DFT results

crystal & symmetry & system & method & remark & result & experiment \\
\hline
ordered Mg$_{0.5}$Cd$_{0.5}$Te & R3m & (11$\bar{2}$0) surface plane, 6.9 Å film & DFT (PBEsol) & - & calculated VBM–CBM gap 1.89 eV & - \\
palladium platinum telluride (PdPtTe$_2$) & P2$_1$/m & (010) surface plane, 4.0 Å film & rev-vdW-DF2 & - & WF 4.63 eV & - \\
ordered CdS$_{0.5}$Se$_{0.5}$ & P3m1 & As dopant on a Se site, 1 in 9 & DFT (PBEsol) & - & unit-cell parameter a 4.199 angstrom; c lattice constant 6.927 angstrom; average nearest-neighbor distance at the 4-coordinate dopant site 2.571 angstrom; relative change in volume per atom -0.182 % & - \\
SnGePI & Pmn2$_1$ & two-dimensional structure, 1 layer & DFT (LDA) & doubtful: it includes the strain energy of another functional's geometry & heat of formation -0.28 eV/atom & - \\
ZrSiC$_2$ & R3m & - & DFT (PBE) & - & conduction-band effective mass 0.48 m_e & - \\
InGaAsSb & R3m & neutral In vacancy, 28-atom cell, from the pure elements & SevenNet-l3i5+D3(BJ) (machine-learned potential) & - & defect formation energy 1.56 eV & - \\
ordered Ta$_{0.5}$Nb$_{0.5}$P & Imm2 & (010) surface plane, 8.3 Å film & DFT (PBEsol) & - & specific surface energy 3.04 J m⁻² & - \\
NbBiLiKO6 & R3 & - & MACE-MPA-0 (machine-learned potential) & - & volume 13.8 Å³ per atom & - \\
orthorhombic tungsten ditelluride & - & two-dimensional structure, 2 layers & PBE+D3(BJ) & - & WF 4.38 eV & WTe2 (Pmn21): work function = 4.9 eV ((001) face, laser ARPES) \\
CsTlClBr & P4mm & (110) surface, 6.9 Å film & PET-OMAD-S (machine-learned potential) & - & specific surface energy 0.07 J m⁻² & - \\
IrPtO4 & P-421m & (100) surface, 4.6 Å film & DFT (PBE) & - & specific surface energy 1.35 J m⁻² & - \\
WGeSi & C2/m & - & DFT (PBEsol) & - & volume 14.2 Å³ per atom & - \\
MgZnO2 & P4/mmm & - & SevenNet-l3i5 (machine-learned potential) & - & heat of formation -2.00 eV/atom & - \\
ordered In$_{0.5}$Ga$_{0.5}$Bi & P$\bar{4}$m2 & (001) surface plane, 19.2 Å film & DFT (PBEsol) & - & specific surface energy 0.30 J m⁻² & - \\
Fe2P-type dinickel phosphide & - & (10$\bar{1}$0) surface plane, 5.0 Å film & PET-OMat-S (machine-learned potential) & - & specific surface energy 1.38 J m⁻² & - \\
HfTiO4 & I-4m2 & - & DFT (PBE) & - & unit-cell parameter a 3.911 angstrom; c lattice constant 10.15 angstrom & - \\
orthorhombic osmium diboride & Pmmn & (100) surface plane, 5.7 Å film & DFT (PBEsol) & - & specific surface energy 2.76 J m⁻² & - \\
PbSi2CGe2 & Cm & - & PET-OMat-S (machine-learned potential) & - & Debye temperature derived from elastic moduli 288.7 K & - \\
W$_2$Mo intermetallic & P$\bar{3}$m1 & (10$\bar{1}$0) surface plane, 3.9 Å film & DFT (PBEsol) & - & mean nearest-neighbor separation 2.468 angstrom; z$_{max}$ − z$_{min}$ of the slab's atomic positions 2.238 angstrom; smallest interatomic separation 2.363 angstrom & - \\
tungsten (W) & - & substitutional Nb dopant, 1 in 32 & DFT (PBEsol) & - & unit-cell parameter a 3.158 angstrom; average nearest-neighbor distance at the 8-coordinate dopant site 2.748 angstrom; relative change in volume per atom 0.327 % & - \\
ThTl3 & - & (111) film, about 11 Å thick & DFT (LDA) & - & calculated VBM–CBM gap 0.00 eV & - \\
magnesium metagermanate (MgGeO$_3$) & C2/m & (100) surface plane, 5.3 Å film & DFT (PBEsol) & - & ionization energy 6.51 eV & - \\
LiRhAl$_2$ intermetallic & Fm$\bar{3}$m & (110) surface plane, 6.4 Å film & DFT (PBE) & doubtful: it includes the strain energy of another functional's geometry & specific surface energy 1.31 J m⁻² & - \\
AgNO2 & Imm2 & sheet, 2 layers & r²SCAN+D3(BJ) & - & conduction band minimum below the vacuum level 5.46 eV & - \\
strontium aluminum silicide (SrAl$_2$Si$_2$) & P$\bar{3}$m1 & Zn dopant on an Al site, 1 in 12 & DFT (PBEsol) & - & energy of substitution 0.45 eV & - \\
2H-SnS2 & P-3m1 & sheet, 2 layers & DFT (LDA) & - & calculated VBM–CBM gap 1.34 eV & SnS2 (P-3m1): band gap = 2.27 eV (monolayer) \\
yttrium protactinium oxide (YPaO$_4$) & I4$_1$/amd & (110) surface plane, 5.7 Å film & DFT (r2SCAN) & - & ionization energy 4.78 eV & - \\
HfSiC$_2$ & P3m1 & neutral vacancy on the C sublattice (site 2 of 6), 36-atom cell & DFT (PBEsol) & doubtful: the moment doesn't fit the electron count, so bands are partly filled on this k-mesh & net spin magnetisation per cell 0.875 Bohr magnetons; maximum atom-resolved spin moment 0.074 Bohr magnetons & - \\
Si$_2$CGe & R3m & (11$\bar{2}$0) surface plane, 7.0 Å film & PBE+D3(BJ) & - & specific surface energy 1.43 J m⁻² & - \\
ordered Ga$_{0.5}$Al$_{0.5}$P & Pmn2$_1$ & under +1.5% of biaxial strain in the (001) plane & DFT (PBEsol) & - & unit-cell parameter a 3.916 angstrom; lattice constant b 7.831 angstrom; c lattice constant 5.372 angstrom & - \\
ordered Si$_{1.5}$Ge$_{0.5}$C & C2 & - & PBE+D3(BJ) & doubtful: it includes the strain energy of another functional's geometry & heat of formation 0.20 eV/atom & - \\
ordered Ge$_{0.4}$Si$_{0.6}$ & C2/m & (100) surface plane, 17.1 Å film, hydrogen-capped & HSE06@PBE & - & calculated VBM–CBM gap 1.45 eV & - \\